Calculated properties

## orthorhombic InGaS3 in Cmc21, under biaxial strain of +2.4% in the (010) plane
r2SCAN+D3(BJ) results
atomic volume: 22.9 Å3/atom

## tetragonal Ba4Zr3TiO12 in P4/mmm
r²SCAN results
lattice constant a: 4.166 Å
lattice parameter c: 16.57 Å
crystallographic density Dx: 6.134 g/cm^3
mean nearest-neighbour (NN) spacing: 2.225 Å
distance from oxygen to the closest atom in its first coordination shell: 1.932 Å
maximum first-shell O–neighbour separation r_max: 2.136 Å

## trigonal Sb2Ga2NAs3 in P3m1
GGA-PBEsol results
enthalpy of formation: 0.22 eV per atom

## triclinic As5P3 in P1, ordering with P1 symmetry, 42% of pairs unlike
rVV10 results
remark: doubtful: the gap is so narrow that the bands may be crossed or inverted
computed bandgap energy: 0.02 eV

## tetragonal HfPdCu in I4mm, under biaxial strain of -1.5% in the (110) plane
r2SCAN+D3(BJ)-ATM results
density of states within about 0.2 eV of the Fermi energy: 0.353 states/eV per atom
average electron speed at the Fermi level: 5.406 10⁵ m/s
strain energy Es: 8.771 meV/atom
avg. in-plane stress (+ = tension): -6.091 GPa

## Hf3S in P6322
SevenNet-0 (machine-learned potential) results
remark: doubtful: it relaxed to a cell whose proportions differ from the given one's by over 8%
softest optical mode frequency at q = 0 (negative if unstable): 30.16 cm⁻¹

## ScAgSi in P-62m
rev-vdW-DF2 results
atomic volume: 17.8 Å3/atom

## orthorhombic Al4N2AsSb in Pmm2, +2% biaxial strain parallel to (100), zero out-of-plane strain
r2SCAN-L results
density of states within about 0.2 eV of the Fermi energy: 0.205 states/eV per atom

## monoclinic Rh6PdCu in C2/m, under biaxial strain of +0.75% in the (001) plane
r²SCAN results
atomic volume: 13.7 Å3/atom

## monoclinic Sc2In2As3F3 in C2, lattice fixed to that of Sc2In2P3F3
r²SCAN results
mean nearest-neighbour (NN) spacing: 2.288 Å
average distance from the As site to its 4 nearest neighbors: 2.619 Å

## rhombohedral GeBr3 in R-3
evGW0@r2SCAN results
computed bandgap energy: 5.73 eV

## SnHg4S5 in P3m1
PET-OMAD-S (machine-learned potential) results
enthalpy of formation: -0.18 eV per atom

## tetragonal Sc6AlGaO in I-4m2
OFR2 results
density of states within about 0.4 eV of the Fermi energy: 0.990 states/eV per atom

## hexagonal BaSrCu2Si2 in P-6m2
r²SCAN results
density of states within about 0.4 eV of the Fermi energy: 0.595 states/eV per atom

## cubic In7Te in Fm-3m, ε_[110] = -1.5%, uniaxial
r²SCAN results
computed bandgap energy: 0.00 eV

## C7H7NO3S in P-1, at 4 GPa
PET-MAD-S 1.6+D3(BJ) (machine-learned potential) results
remark: without LO-TO splitting
highest Γ-point phonon frequency: 3260 cm⁻¹

## tetragonal CrNi6Ge in P4/mmm
PBEsol+SOC results
magnetic moment per atom: 0.23 μ_B/atom

## orthorhombic CeCuHf2N4 in Cmcm, under biaxial strain of +1.6% in the (001) plane
HSE results
computed bandgap energy: 0.00 eV

## orthorhombic VTaS4 in Pnc2
r²SCAN results
atomic volume: 18.3 Å3/atom

## Nb5Se4 in I4/m
HSE results
atomic volume: 18.6 Å3/atom

## monoclinic Ni3Sb4 in C2/m, pressurized to 7.5 GPa
r²SCAN results
density of states within about 0.2 eV of the Fermi energy: 0.444 states/eV per atom

## monoclinic SO3 in P21/c, under biaxial strain of +3% in the (001) plane
PET-OMat-S+D3(BJ) (machine-learned potential) results
atomic volume: 14.1 Å3/atom
observed: unstrained SO3 (P21/c): volume 13.78 Å³/atom (diffraction)

## monoclinic Nb2Ta2S7Te in Pm, lattice fixed to that of Nb2Re2S7Te
rVV10 results
bulk modulus B: 62 GPa

## tetragonal Sc4Fe in I4/m, ε_[001] = +1.5%, uniaxial
r²SCAN results
density of states within about 0.2 eV of the Fermi energy: 0.906 states/eV per atom
strain energy Es: 1.993 meV/atom
longitudinal stress in uniaxial tension (+) or compression (−): 1.810 GPa

## Ta4Pt3 in P6/mmm
r²SCAN results
computed bandgap energy: 0.00 eV

## tetragonal TaNbSn4 in I422, under biaxial strain of +3% in the (110) plane
r2SCAN+SOC results
computed bandgap energy: 0.00 eV

## trigonal NbMoSi2C4 in P3m1, ordering with P3m1 symmetry, 40% of pairs unlike
WC results
density of states within about 0.4 eV of the Fermi energy: 0.471 states/eV per atom

## tetragonal UFe2Si2 in I4/mmm, under biaxial strain of +2.25% in the (001) plane
LDA (VWN) results
computed bandgap energy: 0.00 eV
observed: unstrained UFe2Si2 (ThCr2Si2 type, I4/mmm): band gap 0 eV (a metal, no gap)

## orthorhombic BaSrZr2O6 in Imm2, ε_[100] = +2%, uniaxial
PET-MAD-S 1.6 (machine-learned potential) results
atomic volume: 14.5 Å3/atom

## orthorhombic WCu5 in Amm2, under biaxial strain of -3% in the (100) plane
r²SCAN results
lattice constant a: 4.358 Å
b-axis lattice constant: 2.444 Å
lattice parameter c: 13.46 Å
crystallographic density Dx: 11.62 g/cm^3
mean nearest-neighbour (NN) spacing: 2.444 Å
distance from tungsten to the closest atom in its first coordination shell: 2.444 Å

## trigonal HfTi3Bi2P2 in P3m1
DFT-LDA results
atomic volume: 18.4 Å3/atom

## C12H10Cl2HgN2O4 in P-1
r2SCAN+D3(BJ) results
lattice constant a: 3.757 Å
b-axis lattice constant: 6.473 Å
lattice parameter c: 14.37 Å
crystallographic density Dx: 2.522 g/cm^3
mean nearest-neighbour (NN) spacing: 1.271 Å
distance from nitrogen to the closest atom in its first coordination shell: 1.329 Å
observed: a = 3.83, b = 6.563, c = 14.583 Å (single crystal, 298 K, single-crystal X-ray diffraction, on the paper's own axes)